DFT results

GGA-PBE gives a two-dimensional structure of WSSe a computed band gap of 1.72 eV.

PBE0@PBE predicts that Mg2Cd3SeTe4 (Cm) has a computed band gap of 2.49 eV.

B3LYP predicts that CdZnO2 (Pmc21) (+3% uniaxial strain along [001], other dimensions held) has a computed band gap of 1.84 eV.

HSE06 hybrid DFT gives Ga3PAs2 (P3m1) a computed band gap of 1.55 eV.

GGA-PBE gives TiCu (Amm2) (-3% uniaxial strain along [100]) a computed band gap of 0.00 eV.

HSE06 hybrid DFT gives ZrSn4S8Se2 (P3m1) a computed band gap of 1.29 eV.

HSE06@PBE gives cubic perovskite cesium cadmium fluoride (+3% biaxial strain in the (111) plane) a computed band gap of 5.15 eV.

PBE+D3(BJ) predicts that AlScO3 (P3m1) has a computed band gap of 3.58 eV.

GGA-PBEsol predicts that ScTaH2 (Pmmm) (+1.5% biaxial strain in the (001) plane, other dimensions held) has a computed band gap of 0.00 eV.

LAK predicts that MnFe2Pt4Pd5 (Pmmm) has a computed band gap of 0.00 eV.

GGA-PBEsol predicts that TaMo3N2 (C2/m) has a computed band gap of 0.00 eV.

GGA-PBEsol predicts that HfCrN2 (P-6m2) (on the lattice of HfMoN2) (remark: doubtful) has a computed band gap of 0.00 eV.

optB88-vdW predicts that TaW2ReS8 (P2/m) has a computed band gap of 0.00 eV.

GGA-PBE predicts that WMoS2Se2 (P-6m2) has a computed band gap of 0.83 eV. In experiments on WMoS2Se2 (alloy, P63/mmc), the optical gap is 1.74 eV (nanostructure, UV-Vis absorbance).

PBE0 predicts that BiScO3 (P3m1) has a computed band gap of 3.01 eV.

GLLB-SC gives a sheet of Hf3TiSe8 a computed band gap of 0.82 eV.